Calculated properties

* HfSSe [C2/m, no. 12], 2D sheet, 1 layer thick: HSE06+D3(BJ) average electron effective mass 0.34 m_e
* Ni2Sn3 [R-3c, no. 167]: MACE-MPA-0 (machine-learned potential) (remark: without LO-TO splitting) ω_max(Γ) 221 cm^-1
* NbVRh2In [I4mm, no. 107]: HISS formation energy referenced to the I4/mmm phases of V2Rh2In and Nb2Rh2In 8.674 meV atom⁻¹
* zeta′-Au5Sn, (10-10) facet, slab thickness = 4.4 Å: DFT-r2SCAN electron work function 4.84 eV
* MgIn2SiN4 [I-42m, no. 121]: SevenNet-l3i5 (machine-learned potential) volume per atom 13.3 A^3/atom
* CoFCl [P2_1/m, no. 11]: r²SCAN+rVV10 maximum local spin moment 2.632 Bohr magnetons
* YAu2Ga2 [I4/mmm], Al substituting for Ga, 1 in 10: DFT-r2SCAN mean density of states in a window of roughly ±0.4 eV centred on EF 0.442 states/eV per atom
* InGaAl3Sb5 [Imm2], (010) surface, 6.6 Å film: mBEEF calculated energy gap 0.21 eV
* MgZn4O5 [Immm, no. 71], (010) facet, slab thickness = 4.3 Å: DFT (LDA) calculated direct band gap 1.114 eV [observed: Zn0.8Mg0.2O (alloy, Fm-3m): smallest direct gap = 4.73 eV (film, abstract says band gap)]
* GeRhTe3, neutral V_Rh in a sheet, 30 atoms/cell: DFT-HSE06 (remark: doubtful: a missing or small moment may come from starting with too little spin, or none) calculated largest spacing between adjacent energy levels near the Fermi level 0.720 eV, calculated E_LUMO − E_HOMO 0.000 eV
* Ta2Ir2AlSb [I-42d, no. 122], (110) facet, slab thickness = 8.6 Å: DFT (LDA) (remark: doubtful: it includes the strain energy of another functional's geometry) surface energy 2.43 J/m^2
* As2SSe2 [C2/m], Sb substituting for As (6-fold site), 1 in 12: mBEEF (remark: doubtful: it includes the strain energy of another functional's geometry) substitution energy -0.17 eV
* Ta2WCu [P4/mmm, no. 123], (110) facet, slab thickness = 4.6 Å: DFT-HSE06 electron work function 4.59 eV
* zinc bromide, 2D sheet: r²SCAN+D3(BJ)-ATM VBM depth below vacuum 7.30 eV
* strontium indate [Fd-3m, no. 227]: DFT-PBEsol bulk modulus B0 125 GPa
* FeCuSb2O6 [R3, no. 146]: DFT-PBEsol mean density of states in a window of roughly ±0.4 eV centred on EF 0.405 states/eV per atom, DOS spin polarization near EF -27.29 %
* Ca2ZnN2 [I4/mmm, no. 139]: DFT-PBEsol formation energy per atom -0.81 eV per atom [observed: formation enthalpy = -379 kJ/mol (298 K, calorimetry)]
* GaAl5PAs5 [Pmm2, no. 25], neutral Al_As (site 2 of 5), 24-site supercell, all Δμ = 0 relative to the elemental phases: PET-OMAD-S+D3(BJ) (machine-learned potential) energy of formation 3.12 eV
* Ba3Ti2InO9 [P-3m1, no. 164], neutral V_Ba (site 1 of 2), 30 atoms/cell: DFT-PBEsol mean density of states in a window of roughly ±0.4 eV centred on EF 0.585 states/eV per atom, DOS spin polarization near EF -45.82 %, net μ_spin per cell 3.958 Bohr magnetons, maximum local spin moment 0.426 Bohr magnetons
* InSnSb [P3m1, no. 156]: DFT-r2SCAN mean density of states in a window of roughly ±0.4 eV centred on EF 0.367 states/eV per atom
* ScZrRuIr [F-43m, no. 216], (110) facet, slab thickness = 11.4 Å: DFT-HSE06 (remark: doubtful: it includes the strain energy of another functional's geometry) surface energy 2.37 J/m^2
* Rh2Ni3 [Immm, no. 71]: DFT-PBEsol lowest zone-center optical phonon frequency (negative if imaginary) 109.1 cm^-1
* Ba3RhC3N3 [P6_3/m, no. 176], (0001) facet, slab thickness = 11.5 Å: HISS electron affinity χ 1.64 eV
* red lead [Pbam, no. 55]: DFT (LDA) (remark: doubtful: it includes the strain energy of another functional's geometry) formation energy per atom -1.25 eV per atom [observed: Pb3O4 (P42/mbc): formation enthalpy = -718.4 kJ/mol (298.15 K)]